| Crystal | Symmetry | Case | Theory | Remark | Result | experiment |
|---|---|---|---|---|---|---|
| Al₄Ga₂N₅As | P3m1 | - | PBEsol | - | electronic density of states near the Fermi level (within about 0.4 eV) 0.179 states/eV per atom | - |
| Co₃GeTe₄ | I4̄2m | NSP calculation | HSE06 | doubtful: it relaxed to a cell whose proportions differ from the given one's by over 8% | volume per atom 23.4 Å3/atom | - |
| NiTa₃W₂ | Cm | - | r²SCAN+rVV10 | - | volume per atom 16.1 Å3/atom | - |
| CrCaO₃ | Pm3̄m | - | PBEsol | not the ground state | volume per atom 10.3 Å3/atom | - |
| Pd₂NbZrSi₄ | Pm | - | r²SCAN | - | electronic density of states near the Fermi level (within about 0.2 eV) 0.324 states/eV per atom | - |
| Fe₃Si | Fm3̄m | - | r²SCAN | - | electronic density of states near the Fermi level (within about 0.2 eV) 0.717 states/eV per atom; average vF 4.115 10⁵ m/s; spin polarisation in the vicinity of the Fermi level -41.99 %; maximum atom-resolved spin moment 2.657 μ_B | ordered moment 1.2 μB (for Fe) |
| Co2Ni3Pd3 | P2/m | - | PBEsol+DMFT | - | largest long-lived d-shell local moment in the paramagnetic state 1.565 μ_B; largest instantaneous d-shell magnetic moment 1.881 μ_B; effective mass enhancement 3.474 | - |
| L12 Al₃U | - | +1.5% strain applied along the [001] axis | LDA | not the ground state; doubtful | average vF 1.901 10⁵ m/s | - |